Calculated properties

r²SCAN+rVV10 run on tetragonal La4Zn2O (#139) finished: net magnetization = 0.00 μB per atom
r²SCAN run on tetragonal YPd4 (#83) finished: net magnetization = 0.00 μB per atom
PBEsol run on RuSi2 (Cmce) finished: elastic shear modulus = 118 GPa, modulus of elasticity = 295 GPa
r²SCAN+U run on tetragonal MnO2(3 1 0) surface (#87) finished: γ_surf = 1.11 J/m2
DD-r²SCANH with spin-orbit coupling run on δ-GaSe finished: calculated electronic band gap = 2.22 eV [experimental value: GaSe (P63mc): band gap 3.5 eV (film, 1 layer, 77 K, scanning tunnelling spectroscopy)]
r²SCAN run on trigonal Hf6ON2(10-11) surface (#162) finished: γ_surf = 2.30 J/m2
r²SCAN run on monoclinic BaMo2O4(PO4)2 (#14) finished: bulk modulus = 63 GPa
the Boltzmann equation for a metal (on r²SCAN's electron-phonon coupling, with PBEsol's spin-orbit correction) run on tetragonal BaIrSi (#129) finished: ρ(300 K) for 8 nm × 8 nm wire (r2SCAN, SOC-corrected where applicable) = 73.9 micro-ohm cm, Drude momentum relaxation time of electrons at room temperature in r2SCAN, with any spin-orbit coupling correction included = 15.9 fs, electrical resistivity anisotropy ratio (max/min) = 1.07, phonon-limited electrical resistivity at room temperature in the lowest-resistivity direction = 46.36 micro-ohm cm
r²SCAN+rVV10 run on orthorhombic Sr6Bi3O(1 1 0) surface (#36) finished: γ_surf = 0.54 J/m2
an optimally tuned hybrid (PBE-based, with a spin-orbit correction) run on trigonal ZnGeTeO6 (#149) finished: calculated energy difference ΔE_g between the smallest direct and fundamental band gaps using the optimally tuned (OT) hybrid = 0.14 eV
HSE06 run on CsHgScTe3 (Cmcm) finished: calculated electronic band gap = 1.50 eV
r²SCAN run on HfTi5N5 (C2/m) finished: resistivity ρ at 300 K = 42.5 micro-ohm cm
r²SCAN run on monoclinic Sm2PdGa3 (#8) finished: V/N = 20.7 Å^3/atom
r²SCAN run on CsCl-type YMg finished: reflectance contrast between polarisations at 555 nm = 0 points
r²SCAN+rVV10 run on rhombohedral ZnInAsSe (#160) finished: vdW-corrected r2SCAN ω_min over optical modes at Γ and cell-doubling modes = 35 cm⁻¹
r²SCAN run on tetragonal CrSbO4 (#109) finished: largest local moment = 2.38 μB, magnetisation μ_0M = 0.00 T, energy by which FM order is favored over the best competing order = -14 meV per magnetic atom
r²SCAN run on orthorhombic Ca3Pr3Si4 (#38) finished: intraband plasma energy at the r2SCAN level = 1.68 eV, r2SCAN resistivity of a square wire of width 8 nm at room temperature = 109.3 micro-ohm cm, ρ_ph(77 K) from Ziman's formula with r2SCAN = 20.20 micro-ohm cm, electron transport lifetime τ_tr at room temperature (Drude model, r2SCAN) = 14.1 fs, temperature coefficient of the phonon-limited resistivity at room temperature in r2SCAN = 0.361 % per K, maximum-to-minimum directional resistivity ratio from the r²SCAN functional = 5.93
r²SCAN+U+rVV10 run on orthorhombic Mg3V2O8 (#64) finished: V/N = 10.9 Å^3/atom
r²SCAN+rVV10 run on tetragonal ScZrBi (#139) finished: ρ_calc = 7.97 g/cm^3, formation energy with respect to competing phases = 5 meV/atom, cohesive energy = 4.84 eV atom⁻¹, DOS(E_F) = 1.03 per eV per atom
vdW-DF3-opt2 run on tetragonal ZnBeO2 (#122) finished: net magnetization = 0.00 μB per atom
r²SCAN+rVV10 run on tetragonal SrZnBi2(1 0 5) surface (#139) finished: γ_surf = 0.60 J/m2
r²SCAN run on monoclinic CaTe2O5 (#14) finished: V/N = 17.1 Å^3/atom [experimental value: volume 16.87 Å³/atom (293 K, diffraction)]
r²SCAN+rVV10 run on triclinic Lu4Zr3O12 (#2) finished: V/N = 12.7 Å^3/atom
DD-r²SCANH with spin-orbit coupling run on Ag3VO4 (I-42m) finished: calculated electronic band gap = 2.52 eV
the Boltzmann equation for a metal (on r²SCAN's electron-phonon coupling, with PBEsol's spin-orbit correction) run on rhombohedral Sc4Bi3Se (#166), spin-orbit: if heavy finished: phonon-limited electrical resistivity at room temperature = 63.22 micro-ohm cm, r2SCAN electron-phonon resistivity at room temperature in the lowest-resistivity direction, including any SOC correction = 50.13 micro-ohm cm, resistivity along the most resistive direction divided by that along the least resistive (r²SCAN, any spin-orbit correction included) = 2.64, electron mean free path λ at room temperature (r2SCAN, with any SOC correction) = 5.4 nm, Drude momentum relaxation time of electrons at room temperature in r2SCAN, with any spin-orbit coupling correction included = 11.6 fs, ρ(300 K) for 8 nm × 8 nm wire (r2SCAN, SOC-corrected where applicable) = 77.1 micro-ohm cm
isotropic Eliashberg theory in r²SCAN run on C40 TiSi2 (#180) finished: superconducting critical temperature T_c (isotropic Migdal–Eliashberg, r2SCAN) = 0.1 K
r²SCAN, of the electrons alone, at long wavelengths run on orthorhombic SrCu2GeSe4 (#40) finished: refractive index anisotropy (Δn) = 0.300, refraction index = 2.867
r²SCAN+U run on orthorhombic Cs2CoO3 (#64) finished: calculated electronic band gap = 1.81 eV
r²SCAN run on tetragonal Ag2GaBS4 (#82) finished: V/N = 18.8 Å^3/atom
r²SCAN+rVV10 run on tetragonal Hf2NbIn(0 0 1) surface (#123) finished: γ_surf = 1.76 J/m2
r²SCAN run on Ba2TbWO6 (Fm-3m) (remark: 4f moments left out; the magnetic order is undecided) finished: largest local moment = 0.24 μB, magnetisation μ_0M = 0.00 T, energy by which FM order is favored over the best competing order = -1 meV per magnetic atom
r²SCAN run on orthorhombic HoCoGe3(1 1 0) surface (#65), spin-restricted finished: E_vac − E_F = 4.48 eV